Calculated properties

Calculations on monoclinic CuAgHf4 [C2/m, no. 12] (uniaxial ε_[001] = -3%, ε⊥ = 0) with PBEsol yield a density of states within about 0.2 eV of the Fermi energy of 0.474 states/eV per atom and a uniaxial stress (+ tensile, − compressive) of -6.545 GPa. With PBE, we obtain for cubic Co2Hf [Fd-3m, no. 227] (under 3 GPa pressure) a density of states within about 0.2 eV of the Fermi energy of 1.402 states/eV per atom. Calculations on hexagonal Zn5Ce [P6/mmm, no. 191] (under biaxial strain of +1.2% in the (11-20) plane) with RPBE+D3 (remark: doubtful) yield a density of states within about 0.2 eV of the Fermi energy of 1.146 states/eV per atom and a spin polarization near EF of 60.34 %. Calculations on monoclinic FeNi [C2/m, no. 12] (under biaxial strain of +1.5% in the (100) plane) with PBE yield a density of states within about 0.2 eV of the Fermi energy of 0.863 states/eV per atom, a mean Fermi velocity ⟨vF⟩ of 3.032 10⁵ m/s, a spin polarization near EF of -63.44 %, a maximum site-projected spin moment of 2.667 μB, a strain energy of 5.470 meV per atom and a mean biaxial stress (tension positive) of 5.155 GPa. In the lab, unstrained FeNi (alloy, Fm-3m) shows an ordered moment of 2.6 μB (for Fe, neutron diffuse scattering). With PBE, we obtain for hexagonal Ni2Sc2N3Br3 [P-6m2, no. 187] (in the Sc2Ni2N3Cl3 lattice) a density of states within about 0.2 eV of the Fermi energy of 0.303 states/eV per atom, a spin polarization near EF of 34.45 % and a maximum site-projected spin moment of 0.727 μB. With PBE, we obtain for orthorhombic ReNbB [Fmmm, no. 69] (-1.5% strain applied along the [001] axis) a density of states within about 0.2 eV of the Fermi energy of 0.655 states/eV per atom, a strain energy of 3.676 meV per atom and a uniaxial stress (+ tensile, − compressive) of -6.381 GPa. With WC, we obtain for orthorhombic ordered Hf0.5Ti0.5Ge [Pmma, no. 51] (-3.6% strain applied along the [001] axis) a density of states within about 0.2 eV of the Fermi energy of 0.481 states/eV per atom. Calculations on hexagonal Al2B2N3P [P-6m2, no. 187] with rev-vdW-DF2 (remark: doubtful) yield a density of states within about 0.2 eV of the Fermi energy of 0.097 states/eV per atom. Calculations on VSnSSe3 [Pm] (on the lattice of VPtSSe3) with PBE+D3(BJ) yield a density of states within about 0.2 eV of the Fermi energy of 0.550 states/eV per atom, a spin polarization near EF of 57.88 % and a maximum site-projected spin moment of 1.087 μB. With LDA, we obtain for trigonal Ta2HfC2Si [P3m1, no. 156] (shear strain of +1.5% between the [0001] and [1-100] directions) a density of states within about 0.2 eV of the Fermi energy of 0.418 states/eV per atom. With rev-vdW-DF2, we obtain for orthorhombic ordered TiSi0.5Ge0.5 [Pmmm, no. 47] ((001) in-plane biaxial strain of +1%, no out-of-plane cell relaxation) a density of states within about 0.2 eV of the Fermi energy of 0.606 states/eV per atom, a strain energy of 2.975 meV per atom and a mean biaxial stress (tension positive) of 3.189 GPa. With r2SCAN, we obtain for hexagonal Pt2Pd2GeSi [P-6m2, no. 187] (in the Pd2Ni2GeSi lattice) a density of states within about 0.2 eV of the Fermi energy of 0.391 states/eV per atom. Calculations on CoFe [Pm-3m] with SCAN yield a density of states within about 0.2 eV of the Fermi energy of 0.389 states/eV per atom, a spin polarization near EF of -26.64 % and a maximum site-projected spin moment of 3.008 μB. In the lab, CoFe (Pm-3m) shows an ordered moment of 3 μB (CuZn type, for Fe, ordered state). Calculations on monoclinic ordered Ta0.5Nb1.5Se3 [Pm, no. 6] with PBE yield a density of states within about 0.2 eV of the Fermi energy of 0.486 states/eV per atom. Calculations on monoclinic WHfS4 [C2/m, no. 12] with rev-vdW-DF2 yield a density of states within about 0.2 eV of the Fermi energy of 0.500 states/eV per atom. With PBEsol, we obtain for tetragonal ordered Hf0.8Zr0.2N [I4/mmm, no. 139] (under biaxial strain of -2% in the (001) plane) a density of states within about 0.2 eV of the Fermi energy of 0.289 states/eV per atom and a mean biaxial stress (tension positive) of -15.96 GPa. With PBE+D3(BJ), we obtain for monoclinic PtVSe4 [C2/m, no. 12] (under biaxial strain of -1.6% in the (100) plane) a density of states within about 0.2 eV of the Fermi energy of 0.405 states/eV per atom, a spin polarization near EF of 58.60 %, a maximum site-projected spin moment of 1.236 μB, a strain energy of 4.286 meV per atom and a mean biaxial stress (tension positive) of -2.043 GPa. With PBEsol, we obtain for CoFe3B4 [Pm] (-2.4% biaxial strain in the (010) plane) a density of states within about 0.2 eV of the Fermi energy of 0.760 states/eV per atom, a spin polarization near EF of -75.24 % and a maximum site-projected spin moment of 1.096 μB. With PBE, we obtain for orthorhombic Nb2TaZrN4 [Pmm2, no. 25] ((001) in-plane biaxial strain of -3%, no out-of-plane cell relaxation) a density of states within about 0.2 eV of the Fermi energy of 0.313 states/eV per atom. Calculations on tetragonal Sn2Zr3Ca3C2 [P-4m2, no. 115] (under biaxial strain of -0.5% in the (100) plane) with PBE yield a density of states within about 0.2 eV of the Fermi energy of 0.520 states/eV per atom, a strain energy of 0.638 meV per atom and a mean biaxial stress (tension positive) of -0.996 GPa. Calculations on ThPt2Ge2 [P4/nmm] (+2% biaxial strain in the (001) plane) with PBEsol yield a density of states within about 0.2 eV of the Fermi energy of 0.416 states/eV per atom and a mean biaxial stress (tension positive) of 3.186 GPa. With PBE, we obtain for orthorhombic Al4MoTi [F222, no. 22] a density of states within about 0.2 eV of the Fermi energy of 0.939 states/eV per atom, a spin polarization near EF of 4.34 % and a maximum site-projected spin moment of 0.512 μB. With LDA, we obtain for fluorite-type Ga2Au a density of states within about 0.2 eV of the Fermi energy of 0.302 states/eV per atom, a mean Fermi velocity ⟨vF⟩ of 11.54 10⁵ m/s, a Hill shear modulus of 17.07 GPa, a VRH-averaged elastic modulus E of 48.36 GPa, a single-crystal elastic constant C11 of 109.8 GPa and a single-crystal elastic constant C12 of 89.36 GPa. Calculations on tetragonal Al3AuLa [I4mm, no. 107] with LDA yield a density of states within about 0.2 eV of the Fermi energy of 0.268 states/eV per atom. With PBEsol, we obtain for TiGeSi [F222] (-1.5% uniaxial strain along [001]) a density of states within about 0.2 eV of the Fermi energy of 0.355 states/eV per atom. Calculations on monoclinic Al2Cu3 [C2/m, no. 12] (under biaxial strain of +1% in the (001) plane) with PBEsol yield a density of states within about 0.2 eV of the Fermi energy of 0.203 states/eV per atom. With AM05, we obtain for TaMoN2 [R-3m] a density of states within about 0.2 eV of the Fermi energy of 0.659 states/eV per atom and a mean Fermi velocity ⟨vF⟩ of 5.654 10⁵ m/s. Calculations on tetragonal ZrOTe [P-4m2, no. 115] with BLYP (remark: doubtful) yield a density of states within about 0.2 eV of the Fermi energy of 0.221 states/eV per atom. With LDA, we obtain for orthorhombic NiHfGe2 [Pmc21, no. 26] ((001) in-plane biaxial strain of +1.5%, no out-of-plane cell relaxation) a density of states within about 0.2 eV of the Fermi energy of 0.581 states/eV per atom. With optB88-vdW+U, we obtain for VO2(R) a density of states within about 0.2 eV of the Fermi energy of 0.610 states/eV per atom, a spin polarization near EF of 100 % and a maximum site-projected spin moment of 1.165 μB. Calculations on trigonal Co2RuSi6 [P-3m1, no. 164] (under biaxial strain of -1% in the (11-20) plane) with r2SCAN yield a density of states within about 0.2 eV of the Fermi energy of 0.323 states/eV per atom and a mean biaxial stress (tension positive) of -2.860 GPa. With PBEsol, we obtain for orthorhombic TaTiHf2Si4 [Pmmm, no. 47] (under 12 GPa pressure) a density of states within about 0.2 eV of the Fermi energy of 0.482 states/eV per atom.